First-principles data

orthorhombic Cr2CeB6 in Immm / GGA-PBE / volume per atom 9.3 Å³ per atom; vs measured: volume = 9.40 Å³/atom (diffraction)
Ba3SrSn2O8 in Amm2 / r²SCAN / volume per atom 16.1 Å³ per atom
SrAl2TeSe3 in C2 / HSEsol / volume per atom 27.6 Å³ per atom
cubic BiLiCs2Br6 in Fm-3m / HSEsol / volume per atom 34.0 Å³ per atom